Computed values

PET-OMat-S (machine-learned potential) run on CoPtFe6 (P-6m2) (remark: not the ground state) finished: modulus of rigidity (Hill average) = 68.61 GPa, VRH-averaged elastic modulus E = 180.9 GPa, elastic stiffness c11 = 300.7 GPa, elastic stiffness c12 = 158.9 GPa, elastic stiffness c13 = 88.90 GPa, elastic stiffness c33 = 246.0 GPa
SevenNet-0 (machine-learned potential) run on Hf5Ni3 (P4/mmm) finished: modulus of rigidity (Hill average) = 21.36 GPa, VRH-averaged elastic modulus E = 60.72 GPa, elastic stiffness c11 = 162.0 GPa, elastic stiffness c12 = 118.0 GPa, elastic stiffness c13 = 109.2 GPa, elastic stiffness c33 = 166.9 GPa
rev-vdW-DF2 run on BiSbSe2Te (P3m1), on the lattice of InSbSe2Te finished: modulus of rigidity (Hill average) = 20.95 GPa, VRH-averaged elastic modulus E = 55.62 GPa, elastic stiffness c11 = 84.39 GPa, elastic stiffness c12 = 38.99 GPa, elastic stiffness c13 = 39.53 GPa
MACE-MPA-0 (machine-learned potential) run on Ca2Ag2Ni7Au (Pm) finished: modulus of rigidity (Hill average) = 48.08 GPa, VRH-averaged elastic modulus E = 124.4 GPa, Poisson's ratio (Hill) = 0.294, longitudinal wave velocity of the polycrystalline aggregate = 4.458 km/s, polycrystalline shear wave velocity = 2.408 km/s, θ_D from the mean sound velocity = 323.9 K
Stillinger-Weber (force field) run on Zn3Hg2S4Se (I-4m2) finished: modulus of rigidity (Hill average) = 20.33 GPa, VRH-averaged elastic modulus E = 55.72 GPa, elastic stiffness c11 = 109.2 GPa, elastic stiffness c12 = 50.18 GPa, elastic stiffness c13 = 58.02 GPa, elastic stiffness c33 = 93.11 GPa
MACE-MPA-0 (machine-learned potential) run on Ti2NiCd5 (I4/mmm) finished: modulus of rigidity (Hill average) = 29.05 GPa, VRH-averaged elastic modulus E = 78.01 GPa, elastic stiffness c11 = 101.3 GPa, elastic stiffness c12 = 76.95 GPa, elastic stiffness c13 = 70.42 GPa, elastic stiffness c33 = 106.1 GPa
PET-OMat-S (machine-learned potential) run on CrHgO2 (R-3m) finished: modulus of rigidity (Hill average) = 26.90 GPa, VRH-averaged elastic modulus E = 74.66 GPa, elastic stiffness c11 = 197.0 GPa, elastic stiffness c12 = 63.52 GPa, elastic stiffness c13 = 68.01 GPa, elastic stiffness c33 = 205.4 GPa
MACE-MPA-0 (machine-learned potential) run on Sr2ZnSb2 (Cmc21) finished: modulus of rigidity (Hill average) = 15.56 GPa, VRH-averaged elastic modulus E = 39.55 GPa, Poisson's ratio (Hill) = 0.271, longitudinal wave velocity of the polycrystalline aggregate = 3.168 km/s, polycrystalline shear wave velocity = 1.776 km/s, θ_D from the mean sound velocity = 184.2 K; vs experimental value: Sr2ZnSb2 (P63/mmc): longitudinal speed of sound 3.767 km/s (polycrystal, 295 K, ultrasonic pulse), transverse speed of sound 2.174 km/s (polycrystal, 295 K, ultrasonic pulse), Debye temperature 227 K (polycrystal, from elastic constants, from room-temperature ultrasonic sound velocities)
Stillinger-Weber (force field) run on Zn3STe2 (C222) (remark: doubtful: it relaxed to a cell whose proportions differ from the given one's by over 8%) finished: modulus of rigidity (Hill average) = 18.25 GPa, VRH-averaged elastic modulus E = 51.57 GPa, Poisson's ratio (Hill) = 0.413, longitudinal wave velocity of the polycrystalline aggregate = 4.689 km/s, polycrystalline shear wave velocity = 1.806 km/s, θ_D from the mean sound velocity = 211.7 K
MACE-MPA-0 (machine-learned potential) run on CeZnCd (P-62m) finished: modulus of rigidity (Hill average) = 27.19 GPa, VRH-averaged elastic modulus E = 68.82 GPa, elastic stiffness c11 = 77.12 GPa, elastic stiffness c12 = 26.16 GPa, elastic stiffness c13 = 40.41 GPa, elastic stiffness c33 = 73.57 GPa
MACE-MPA-0 (machine-learned potential) run on Ni3RhPt2 (P3m1) finished: modulus of rigidity (Hill average) = 67.04 GPa, VRH-averaged elastic modulus E = 182.8 GPa, elastic stiffness c11 = 369.6 GPa, elastic stiffness c12 = 182.9 GPa, elastic stiffness c13 = 145.7 GPa, elastic stiffness c33 = 327.2 GPa
EAM (force field) run on AgCu3Au3 (I4mm) finished: modulus of rigidity (Hill average) = 33.59 GPa, VRH-averaged elastic modulus E = 93.08 GPa, elastic stiffness c11 = 175.6 GPa, elastic stiffness c12 = 103.7 GPa, elastic stiffness c13 = 128.1 GPa, elastic stiffness c33 = 147.1 GPa